DFT results

Task: estimate the r2SCAN+rVV10 result for MnPO3F (space group P-3m1).
Answer: atomic volume 12.1 Å^3/atom

Task: estimate the DFT (r2SCAN) result for hexagonal Cu₃Ba₂O₅ (space group P6̄2m).
Answer: atomic volume 16.5 Å^3/atom

Task: estimate the DFT (r2SCAN) result for KAlSiO4 (space group R-3).
Answer: atomic volume 15.9 Å^3/atom
Experiment gives KAlSiO4 (P63) a volume of 14.35 Å³/atom (diffraction).

Q: What does r2SCAN+rVV10 give for monoclinic Sc₃Cu₂CsTe₆ (space group C2/m)?
A: The atomic volume is 29.0 Å^3/atom.

Task: estimate the r2SCAN+U+rVV10 result for tetragonal Co₂PO₄F (space group I4₁/amd).
Answer: atomic volume 11.3 Å^3/atom

Q: What does r2SCAN+U give for tetragonal FeF₄ (space group P4₂/mnm)?
A: The atomic volume is 12.8 Å^3/atom.

Q: What does DFT (r2SCAN) give for LiAgO2 (space group F222)?
A: The atomic volume is 11.0 Å^3/atom.

Q: What does DFT (r2SCAN) give for orthorhombic OsTiSi (space group Ima2)?
A: The atomic volume is 14.2 Å^3/atom.